{"compound": "CsPbBr3", "space_group": "Cmcm", "system": "(100) surface, 4.5 Å film", "method": "DFT (PBEsol)", "electron affinity [eV]": 2.92}
{"compound": "lithium aluminum disulfide", "space_group": "I-42d", "method": "HSE06 hybrid DFT", "theoretical band gap [eV]": 4.60}
{"compound": "PtPdFe4B4", "space_group": "P4/m", "method": "HSE06 hybrid DFT", "formation energy [eV/atom]": -0.11}
{"compound": "K2AuAgO4", "space_group": "Amm2", "system": "(010) surface, 8.6 Å film", "method": "DFT (PBEsol)", "electron affinity [eV]": 3.54}
{"compound": "lanthanum aluminate", "space_group": "Imma", "system": "gallium substitutional on aluminum (Ga_Al), 1 in 12", "method": "r²SCAN+SOC", "substitution energy [eV]": 3.37}
{"compound": "Sc4Sb2AsTe", "space_group": "P2/m", "method": "HSE12s", "density of states within about 0.4 eV of the Fermi level [states/eV per atom]": 0.267}
{"compound": "Sn3ZnMgO8", "space_group": "Cm", "system": "neutral tin monovacancy (V_Sn) (site 2 of 2), 26-atom cell", "method": "r²SCAN+D3(BJ)", "theoretical widest gap near the Fermi level [eV]": 1.423, "theoretical gap between filled and empty levels [eV]": 0.309}
{"compound": "CuGeAsS", "space_group": "R3m", "system": "phosphorus substitutional on arsenic (P_As), 6.25% P", "method": "r2SCAN meta-GGA", "density of states within about 0.4 eV of the Fermi level [states/eV per atom]": 0.089}
{"compound": "alpha-tin monoxide", "system": "silver substitutional on tin (Ag_Sn), 1 in 16", "method": "OFR2", "density of states within about 0.4 eV of the Fermi level [states/eV per atom]": 0.101}
{"compound": "indium sulfide(10-10)", "space_group": "R-3c", "system": "5.7 Å film", "method": "HSE06 hybrid DFT", "theoretical band gap [eV]": 2.97, "measured": "bulk In2S3 (beta, tetragonal, I41/amd): band gap 2.0 eV (single crystal, optical absorption)"}
{"compound": "MgCdZn3Te5", "space_group": "Cm", "method": "DFT (PBEsol)", "volume [Å³/atom]": 30.1}
{"compound": "neptunium nitride", "space_group": "Fm-3m", "system": "neutral nitrogen monovacancy (V_N), 32-atom cell, N-rich", "method": "PBEsol+D4", "formation energy [eV]": 3.99}
{"compound": "AlFe2Cr", "space_group": "P4/mmm", "system": "neutral aluminum antisite on the chromium site (Al_Cr), 32-atom cell", "method": "r2SCAN meta-GGA", "remark": "doubtful", "mean outward shift of the defect site's first shell of neighbours [Å]": 0.022, "largest shift of a host atom [Å]": 0.033}
{"compound": "Pb2SrTe2Se", "space_group": "C2", "method": "BLYP", "remark": "doubtful: it includes the strain energy of another functional's geometry", "formation energy [eV/atom]": -0.95}
{"compound": "Ni2PtCo3(100)", "space_group": "C2/m", "system": "11.4 Å film", "method": "HSE12s", "remark": "doubtful: it includes the strain energy of another functional's geometry", "surface energy [J/m2]": 1.44}
{"compound": "SnSi5", "space_group": "P3m1", "system": "neutral Sn vacancy (site 2 of 2), 36-atom cell", "method": "r2SCAN meta-GGA", "largest shift of a host atom [Å]": 2.274}
{"compound": "cadmium diarsenide", "space_group": "I4_122", "system": "iron substitutional on arsenic (Fe_As), 1 in 16", "method": "r2SCAN meta-GGA", "net spin moment of the cell [μB]": 3, "largest spin moment on one atom [μB]": 2.981}
{"compound": "NiMoSrP2", "space_group": "I-4m2", "system": "neutral molybdenum antisite on the nickel site (Mo_Ni), 25-atom cell", "method": "HSEsol", "density of states within about 0.4 eV of the Fermi level [states/eV per atom]": 0.378}
{"compound": "AlTi2C MAX phase", "space_group": "P6_3/mmc", "system": "calcium substitutional on titanium (Ca_Ti), 1 in 16", "method": "vdW-DF-cx", "remark": "doubtful: it includes the strain energy of another functional's geometry", "substitution energy [eV]": 3.29}
{"compound": "InRh2Y3(110)", "space_group": "P4/mmm", "system": "4.8 Å film", "method": "DFT (PBEsol)", "remark": "doubtful", "density of states within about 0.2 eV of the Fermi level [states/eV per atom]": 0.683}
{"compound": "SnCu7", "space_group": "Fm-3m", "system": "neutral copper antisite on the tin site (Cu_Sn), 32-atom cell", "method": "N12", "density of states within about 0.4 eV of the Fermi level [states/eV per atom]": 0.273}
{"compound": "Sn3PtIr2La3", "space_group": "P31m", "system": "gallium substitutional on tin (Ga_Sn), 1 in 9", "method": "r²SCAN+SOC", "density of states within about 0.4 eV of the Fermi level [states/eV per atom]": 0.490}
{"compound": "VMg2Br6", "space_group": "C2/m", "system": "sheet, 2 layers", "method": "r2SCAN meta-GGA", "electron affinity [eV]": 2.99}
{"compound": "AlSr3O4H", "space_group": "I4/mcm", "system": "neutral strontium monovacancy (V_Sr) (10-fold site), 36-atom cell, from the pure elements", "method": "DFT (PBEsol)", "formation energy [eV]": 8.05}
{"compound": "Ru2Ge3", "space_group": "P-4c2", "system": "Tc substituting for Ru (site 1 of 3), 1 in 16", "method": "N12", "remark": "doubtful: it includes the strain energy of another functional's geometry", "substitution energy [eV]": 0.86}
{"compound": "Ba4PtAg2", "space_group": "C2/m", "system": "(110) surface, 9.0 Å film", "method": "DFT (PBEsol)", "density of states within about 0.2 eV of the Fermi level [states/eV per atom]": 0.804}
{"compound": "AgNi2Zr2", "space_group": "P4/mbm", "method": "DFT (PBEsol)", "bulk modulus [GPa]": 150}
{"compound": "InFe2Nb", "space_group": "Fm-3m", "method": "OFR2", "density of states within about 0.4 eV of the Fermi level [states/eV per atom]": 0.493}
{"compound": "Mo2TiZrC4(010)", "space_group": "C2/m", "system": "6.2 Å film", "method": "DFT-LDA", "remark": "doubtful: it includes the strain energy of another functional's geometry", "surface energy [J/m2]": 3.28}
{"compound": "Hg8S6TeSe", "space_group": "Pm", "method": "r2SCAN meta-GGA", "density [g/cm³]": 7.514, "mean distance to the nearest neighbour [Å]": 2.592, "lattice constant a [Å]": 6.998, "lattice constant b [Å]": 8.538, "lattice constant c [Å]": 7.411, "β of the conventional cell [°]": 90.08}
{"compound": "MgCo2AsP", "space_group": "Fmm2", "method": "DFT-LDA", "volume [Å³/atom]": 13.3}
{"compound": "BiSnTi4N2(11-20)", "space_group": "P-6m2", "system": "8.0 Å film", "method": "HSE12", "theoretical band gap [eV]": 0.00}